Computed values

InAgP2Se6 in #146 / rev-vdW-DF2 / formation energy from the elements: -0.2 eV atom⁻¹
ScCo2 in Fd-3m / r²SCAN+rVV10 / formation energy from the elements: -0.3 eV atom⁻¹ [measured: formation enthalpy -97.5 kJ/mol (give or take 0.022, by direct synthesis calorimetry)]
Sc4BI5 in #12 / r²SCAN+rVV10 / formation energy from the elements: -1.2 eV atom⁻¹
Cs3NO3I2 in #11 / r²SCAN+rVV10 / formation energy from the elements: -1.4 eV atom⁻¹
Pd2AgTe3Se3 in #146 / DFT-LDA / formation energy from the elements: -0.2 eV atom⁻¹
LiAlSiO4 in P6422 / r²SCAN+rVV10 / formation energy from the elements: -3.0 eV atom⁻¹ [measured: LiAlSiO4 (phase not stated): formation enthalpy -2124.2 kJ/mol (298 K)]
NbK2O3Cl in #39 / r²SCAN+rVV10 / formation energy from the elements: -2.6 eV atom⁻¹
CaMnAsH in R-3m / r2SCAN meta-GGA / formation energy from the elements: -0.8 eV atom⁻¹
AlPdLi2 in #216 / r2SCAN meta-GGA / formation energy from the elements: -0.5 eV atom⁻¹
Sn2In3Sr in #65 / r2SCAN meta-GGA / formation energy from the elements: -0.2 eV atom⁻¹
W2BaTeO9 in #4 / r2SCAN meta-GGA / formation energy from the elements: -2.3 eV atom⁻¹
AlOBr in #59 / r2SCAN meta-GGA / formation energy from the elements: -2.3 eV atom⁻¹
Mo2AlCsO8 in #81 / r2SCAN meta-GGA / formation energy from the elements: -2.3 eV atom⁻¹
NiSi4 in #160 / DFT (PBEsol) / formation energy from the elements: -0.2 eV atom⁻¹
TlBaI3 in Cmcm / r²SCAN+rVV10 / formation energy from the elements: -1.5 eV atom⁻¹
Si2Se3Cl2 in #38 / rev-vdW-DF2 / formation energy from the elements: -0.7 eV atom⁻¹
C15 Ni2Ce / r2SCAN meta-GGA / formation energy from the elements: -0.3 eV atom⁻¹
In2O5C in #63 / HSE06 hybrid DFT / formation energy from the elements: -1.4 eV atom⁻¹
NaKB10C2 in #87 / r2SCAN meta-GGA / formation energy from the elements: -0.2 eV atom⁻¹
NiYbH2 in #123 / r2SCAN meta-GGA / formation energy from the elements: -0.5 eV atom⁻¹
Ga3LiSb2Se2 in #115 / r2SCAN meta-GGA / formation energy from the elements: -0.6 eV atom⁻¹
Ag2Hf in #139 / DFT (PBEsol) / formation energy from the elements: -0.1 eV atom⁻¹
YCaSe2 in #123 / r2SCAN meta-GGA / formation energy from the elements: -2.1 eV atom⁻¹
LiPbO(OH) in Pmn21 / r2SCAN meta-GGA / formation energy from the elements: -1.5 eV atom⁻¹
Ga2SrI4 in #139 / r²SCAN+rVV10 / formation energy from the elements: -1.0 eV atom⁻¹
ThZnAsN in R-3m / r2SCAN meta-GGA / formation energy from the elements: -1.3 eV atom⁻¹
WSe2 in #187 / r²SCAN+rVV10 / formation energy from the elements: -0.6 eV atom⁻¹ [measured: WSe2 (P63/mmc): formation enthalpy -185.5 kJ/mol (powder, 298.15 K, fluorine combustion calorimetry)]
CsCaPd2H4 in P4/mmm / r2SCAN meta-GGA / formation energy from the elements: -0.5 eV atom⁻¹
CoReB in #62 / r2SCAN meta-GGA / formation energy from the elements: -0.2 eV atom⁻¹
V3Mg4NaO12 in #122 / r2SCAN meta-GGA / formation energy from the elements: -2.8 eV atom⁻¹
MgSb2 in #164 / r2SCAN meta-GGA / formation energy from the elements: 0.0 eV atom⁻¹
KBr3 in #58 / r²SCAN+rVV10 / formation energy from the elements: -1.0 eV atom⁻¹